GFN1-xTB (tight binding) run on trigonal AlGaInP3 (P3m1, trigonal) finished: elastic constant C44 = 28.71 GPa, Poisson's ratio (Hill average) = 0.299, Vickers hardness (empirical estimate) = 4.994 GPa, longitudinal speed of sound in a polycrystal = 5.622 km/s, transverse speed of sound in a polycrystal = 3.012 km/s, elastic Debye temperature = 351.6 K
r2SCAN meta-GGA run on SnSi2O6 (C222) finished: calculated smallest direct gap = 3.757 eV
PET-OMAD-S (machine-learned potential) run on rhombohedral As2HfMg (R-3m, rhombohedral) finished: lowest optical phonon at the zone centre (negative if imaginary) = 107.0 cm⁻¹
r2SCAN meta-GGA run on rhombohedral BrSbZn2 (R-3m, rhombohedral) finished: formation energy = -0.2 eV/atom
rVV10 run on orthorhombic AlAuSe2 (Pmn2_1, orthorhombic) (remark: doubtful: the k-points may have missed a band edge, or a crossing of bands) finished: calculated band gap = 0.3 eV
AM05 run on trigonal RhRu5 (P-3m1, trigonal), -1.2% (0001) biaxial strain finished: density of states within about 0.4 eV of the Fermi level = 0.875 states/eV per atom, energy relative to the unstrained cell = 8.535 meV/atom, mean in-plane stress, positive in tension = -8.995 GPa
GGA-PBE run on orthorhombic Ge3Pb (Cmcm, orthorhombic) (remark: without LO-TO splitting) finished: highest zone-center phonon = 245 cm-1
r2SCAN meta-GGA run on monoclinic NiPdPt2Si4 (Pm, monoclinic), sheared by +1.5% between the [001] and [100] axes finished: density of states within about 0.2 eV of the Fermi level = 0.260 states/eV per atom, energy relative to the unstrained cell = 1.111 meV/atom, shear stress = 1.673 GPa
GGA-PBEsol run on TaVS8 (P422), on the lattice of TaNbS8 finished: calculated band gap = 0.0 eV
HSE03 run on orthorhombic Mo3S8W (Imm2, orthorhombic) finished: calculated band gap = 1.3 eV
GGA-PBEsol run on GeO2V2, two-dimensional structure finished: work function = 5.4 eV
DFT-LDA run on CsSnI2Br (P4/mmm), +0.8% biaxial strain in the (001) plane finished: mean in-plane stress, positive in tension = 0.444 GPa
MACE-MPA-0 (machine-learned potential) run on tetragonal InZn2Zr (P4/mmm, tetragonal) finished: lowest optical phonon at the zone centre (negative if imaginary) = 101.1 cm⁻¹
rVV10 run on hexagonal AlBN2 (P-6m2, hexagonal) finished: calculated band gap = 2.3 eV
GGA-PBE run on tetragonal Ba2CoNiTe4 (P4mm, tetragonal) finished: volume = 29 Å³/atom
GGA-PBE run on wurtzite ZnS (P63mc), -1% biaxial strain in the (10-10) plane finished: energy relative to the unstrained cell = 1.762 meV/atom, mean in-plane stress, positive in tension = -1.325 GPa
GGA-PBEsol run on NiAs-type CrTe (P6_3/mmc, hexagonal) finished: magnetic moment = 1.9 μB/atom [experiment: saturation moment per atom = 1.065 μB (10 K, magnetisation against field)]
GGA-PBE run on orthorhombic MoRe (Cmm2, orthorhombic), external pressure of 3 GPa finished: volume = 15 Å³/atom
GGA-PBEsol run on cubic Li (Im-3m, cubic) finished: elastic constant C44 = 10.72 GPa, Poisson's ratio (Hill average) = 0.359 [experiment: C44 = 8.89 GPa (bcc, single crystal, 298 K, adiabatic), Poisson's ratio = 0.36 (bcc, 298 K)]
PET-MAD-S 1.6 (machine-learned potential) run on HfMoCSi (R3m) finished: volume = 14 Å³/atom
PBE+U run on MgGdPb (Pnma) finished: magnetic moment = 2.6 μB/atom
GGA-PBE run on trigonal BGaIn2N4 (P3m1, trigonal) finished: calculated smallest direct gap = 0.449 eV
r2SCAN+rVV10 run on cubic Br4Sn (P-43m, cubic) finished: volume = 35 Å³/atom [experiment: Br4Sn (P21/c): volume = 38.96 Å³/atom (diffraction)]
PET-OMat-S (machine-learned potential) run on cubic Hf3InN4 (Pm-3m, cubic) finished: bulk modulus = 221 GPa
GGA-PBE run on orthorhombic Cd2S5SeTe2Zn6 (Cmm2, orthorhombic), +1% (001) biaxial strain finished: calculated band gap = 0.9 eV
GGA-PBE run on cubic PdPtSi (F-43m, cubic), (001)-plane biaxial strain: +3%, cell clamped out of plane (remark: doubtful) finished: energy relative to the unstrained cell = 29.84 meV/atom
GGA-PBE run on tetragonal AsCoMn (P4/nmm, tetragonal), +2% (001) biaxial strain finished: magnetic moment = 1.1 μB/atom
GGA-PBE run on trigonal CuGaSSe (P3m1, trigonal) finished: density of states within about 0.2 eV of the Fermi level = 0.260 states/eV per atom, mean Fermi velocity = 2.390 10⁵ m/s
PET-OMat-S (machine-learned potential) run on Ti2Sn (P63/mmc), +1% biaxial strain in the (0001) plane finished: volume = 19 Å³/atom [experiment: unstrained Ti2Sn (P63/mmc): volume = 17.81 Å³/atom (diffraction)]
RPBE run on orthorhombic Ge3O8Si (Immm, orthorhombic) finished: volume = 10 Å³/atom
RPBE run on hexagonal Ni5Sc (P6/mmm, hexagonal), -2.4% uniaxial deformation along [0001] finished: volume = 13 Å³/atom [experiment: unstrained Ni5Sc (P6/mmm): volume = 12.34 Å³/atom (diffraction)]
GGA-PBEsol run on rhombohedral C3Fe17Y2 (R-3m, rhombohedral) finished: lattice constant a = 8.469 Å, lattice constant c = 12.27 Å, density = 7.602 g/cm³, mean distance to the nearest neighbour = 2.029 Å